r²SCAN+D3(BJ) run on In (indium) [Pm-3m, no. 221] finished: atomic volume = 28 Å^3/atom [lab value: In (I4/mmm): volume 26.02 Å³/atom (diffraction)]
DFT-PBEsol run on BaB2ZrO6 [R-3, no. 148], -2% biaxial strain parallel to (0001) finished: ε_zz (z normal to the (0001) plane) = 3.546 %
DFT (LDA) run on PbBi6Te10 [R-3m] finished: calculated energy band gap = 0.3 eV
DFT-PBEsol run on Cu3Au-type Pt3Cd finished: atomic volume = 16 Å^3/atom
PET-OMAD-S (machine-learned potential) run on Sr3ZrSn2O9 [Cmmm, no. 65], -1% biaxial strain parallel to (010) finished: elastic strain energy = 2.571 meV/atom, half-trace of the in-plane stress tensor (compression negative) = -3.087 GPa
MACE-MPA-0 (machine-learned potential) run on K6CSe [P-6m2, no. 187] (remark: doubtful: it relaxed to a cell whose proportions differ from the given one's by over 8%) finished: enthalpy of formation = 0.2 eV per atom
DFT-PBEsol run on TiCr3N4 [Pm-3m, no. 221] (remark: not the ground state) finished: enthalpy of formation = -0.9 eV per atom
WC run on HfTiSi4 [C2/m, no. 12] finished: density of states within about 0.4 eV of the Fermi energy = 0.261 states/eV per atom
WC run on K2TaNbO6 [Pmm2] (remark: doubtful: it includes the strain energy of another functional's geometry) finished: enthalpy of formation = -2.8 eV per atom
DFT-PBE run on 3C-silicon carbide, under uniaxial strain of +3% in the [110] direction finished: elastic strain energy = 12.49 meV/atom, stress along the uniaxial loading direction (positive for tension) = 12.50 GPa
DFT-PBE run on Hf4ZrC2N3 [Imm2], -1.5% biaxial strain in the (001) plane finished: atomic volume = 12 Å^3/atom
DFT-PBEsol run on PtPd4 [R-3m, no. 166] finished: lattice parameter a = 2.743 angstrom, length of lattice vector c = 33.68 angstrom, crystal density = 14.09 g cm⁻³, nearest-neighbor distance averaged over all atoms = 2.739 angstrom, d_min(Pd–first shell) = 2.738 angstrom, longest center-to-vertex distance in the Pd coordination polyhedron = 2.761 angstrom
DFT-PBEsol run on Zr3HfO8 [Pmmm] finished: enthalpy of formation = -3.5 eV per atom
PBE+U run on Ca2Fe2PbO7 [Cmc21, no. 36] finished: atomic volume = 12 Å^3/atom
DFT-PBE run on Al4Sb2AsP [P-42m] finished: wavenumber of the lowest-lying optical phonon at the Brillouin zone centre (negative if imaginary) = 73.58 cm-1
DFT-PBE run on NaLiNb2Se6 [R32, no. 155], pressure: 1.5 GPa finished: atomic volume = 23 Å^3/atom
DFT-PBE run on In3Sc2N5 [R-3m] finished: calculated lowest direct bandgap = 1.386 eV
DFT-PBEsol run on h-scandium nitride finished: Voigt–Reuss–Hill shear modulus = 70.91 GPa, isotropic Young's modulus in the Voigt–Reuss–Hill (VRH) scheme = 186.8 GPa, Poisson's ratio (Voigt–Reuss–Hill average) = 0.317
DFT-r2SCAN run on Sr2HfZrO6 [Fm-3m, no. 225] finished: calculated lowest direct bandgap = 4.113 eV
DFT-PBE run on RhCo3 [Pmm2, no. 25], +3% [001] uniaxial strain, lateral dimensions fixed finished: calculated energy band gap = 0.0 eV
PET-OMat-S (machine-learned potential) run on MnBi [P63/mmc], -2.25% biaxial strain in the (11-20) plane, other dimensions held finished: elastic strain energy = 12.04 meV/atom, half-trace of the in-plane stress tensor (compression negative) = -3.758 GPa
GW (G0W0 from PBE) run on InGaO3 [R-3], +2.4% biaxial strain in the (0001) plane finished: calculated energy band gap = 2.6 eV [lab value: unstrained InGaO3 (β-Ga2O3 type, C2/m): band gap 3.3 eV (approximate)]
HSE03 run on SnSi5C6 [P3m1, no. 156], -3.6% biaxial strain parallel to (10-10) finished: calculated energy band gap = 0.8 eV
PET-OMat-S (machine-learned potential) run on Mo3W5N8 [C2/m, no. 12] (remark: doubtful: the cells may differ in a second way, such as a distortion that only some of them made, so their differences needn't come from the stated change) finished: θ_D^el = 622.3 K
DFT-PBEsol run on BaHg2Si2Se7 [Pc, no. 7], +2% biaxial strain parallel to (001) finished: directionally averaged hole effective mass (harmonic mean) = 0.988 m₀, elastic strain energy = 1.782 meV/atom, half-trace of the in-plane stress tensor (compression negative) = 0.549 GPa
DFT-r2SCAN run on K3LiO2 [Pn-3m, no. 224], pressure: 12 GPa finished: lattice parameter a = 5.730 angstrom, crystal density = 2.758 g cm⁻³, nearest-neighbor distance averaged over all atoms = 2.481 angstrom, d_min(Li–first shell) = 2.481 angstrom, longest center-to-vertex distance in the Li coordination polyhedron = 2.481 angstrom, volumetric change = -18.38 %
HSE06+D3(BJ) run on Mg5Zn3S4Se4 [Cm, no. 8] finished: calculated lowest direct bandgap = 3.038 eV
DFT-PBEsol run on HfZrNbN3 [P3m1, no. 156], +1.6% biaxial strain parallel to (0001) finished: atomic volume = 11 Å^3/atom
DFT-PBEsol run on Mn4Ni3Pd [Im-3m, no. 229], pressure: 4 GPa finished: net spin moment = 0.0 μB per atom
DFT-PBE run on In3AlGa2P3As3 [P31m], +1% biaxial strain in the (0001) plane finished: lattice parameter a = 7.198 angstrom, length of lattice vector c = 13.59 angstrom, crystal density = 4.511 g cm⁻³, nearest-neighbor distance averaged over all atoms = 2.514 angstrom, d_min(P–first shell) = 2.490 angstrom, longest center-to-vertex distance in the P coordination polyhedron = 2.588 angstrom
DFT-PBE run on B1 niobium carbide finished: enthalpy of formation = -0.6 eV per atom [lab value: formation enthalpy -134.9 kJ/mol (298 K)]
DFT-PBE run on rock-salt lanthanum arsenide [Fm-3m, no. 225], +4.5% biaxial strain parallel to (001) (remark: without LO-TO splitting) finished: maximum zone-center phonon frequency (no LO-TO splitting) = 144 cm-1